Simulation summary

DFT-r2SCAN gives rock salt tin monoarsenide (P = 1.5 GPa) a λ$_{e}$-ph of 0.494 and a mean free path of electrons at 300 K of 11.74 nm. Experimentally, SnAs (Fm-3m) at ambient pressure has an electron–phonon coupling constant of 0.62 (by McMillan's formula, from transport and heat capacity measurements). DFT-PBEsol gives ordered W$_{0.875}$Mo$_{0.125}$ (No. 200) a λ$_{e}$-ph of 0.274 and a mean free path of electrons at 300 K of 10.95 nm. DFT-PBEsol predicts that β-molybdenum monoboride (No. 63) has a λ$_{e}$-ph of 0.562 and a mean free path of electrons at 300 K of 6.397 nm. DFT-r2SCAN gives A15 SbTa$_{3}$ (remark: doubtful) a λ$_{e}$-ph of 0.362 and a mean free path of electrons at 300 K of 5.870 nm. DFT-PBEsol predicts that Pt (Fm-3m) (+3% uniaxial strain along [110]) has a λ$_{e}$-ph of 0.559 and a mean free path of electrons at 300 K of 5.934 nm. Experiment gives unstrained Pt (Fm-3m) an electron–phonon coupling constant of 0.6 (empirical, from tunnelling, Tc and specific heat). DFT-PBEsol predicts that CuZn (No. 51) has a λ$_{e}$-ph of 0.261 and a mean free path of electrons at 300 K of 20.99 nm. DFT-r2SCAN predicts that bcc vanadium metal (remark: doubtful) has a λ$_{e}$-ph of 2.122 and a mean free path of electrons at 300 K of 1.254 nm. Measurements on it find an electron–phonon coupling constant of 0.82 (inversion of superconducting tunnelling spectra). DFT-PBEsol gives alpha-Zr (P63/mmc) (-1% biaxial strain in the (0001) plane) (remark: doubtful: the k-mesh, or the interpolation on it, may be too coarse) a λ$_{e}$-ph of 0.757. When Zr (hcp, P63/mmc) is measured, the electron–phonon coupling constant is 0.41 (by McMillan's formula, Coulomb pseudopotential taken as 0.13). DFT-PBEsol predicts that rock salt hafnium(III) nitride ((110) in-plane biaxial strain of -3.6%, no out-of-plane cell relaxation) has a λ$_{e}$-ph of 0.621 and a mean free path of electrons at 300 K of 7.805 nm. DFT-PBEsol predicts that C$_{4}$Ta$_{3}$Ti (No. 65) has a λ$_{e}$-ph of 0.624 and a mean free path of electrons at 300 K of 5.718 nm. DFT-r2SCAN gives antiperovskite InNSc$_{3}$ a λ$_{e}$-ph of 0.171 and a mean free path of electrons at 300 K of 9.809 nm. DFT-PBEsol gives Al$_{2}$CuRu (No. 123) (remark: doubtful) a λ$_{e}$-ph of 0.321. DFT-PBEsol gives B2 HfOs a λ$_{e}$-ph of 0.087 and a mean free path of electrons at 300 K of 69.78 nm. DFT-PBEsol predicts that 3R-calcium disilicide (ε_[11$\bar{2}$0] = -2.4%, uniaxial) (remark: doubtful: the k-mesh, or the interpolation on it, may be too coarse) has a λ$_{e}$-ph of 0.159. DFT-PBEsol predicts that infinite-layer CaCuO$_{2}$ ((100) in-plane biaxial strain of +2%, no out-of-plane cell relaxation) has a λ$_{e}$-ph of 0.125 and a mean free path of electrons at 300 K of 25.11 nm. DFT-PBEsol gives AlB2-type scandium diboride (No. 191) (+4.5% shear deformation between [11$\bar{2}$0] and [0001]) a λ$_{e}$-ph of 0.307 and a mean free path of electrons at 300 K of 13.45 nm.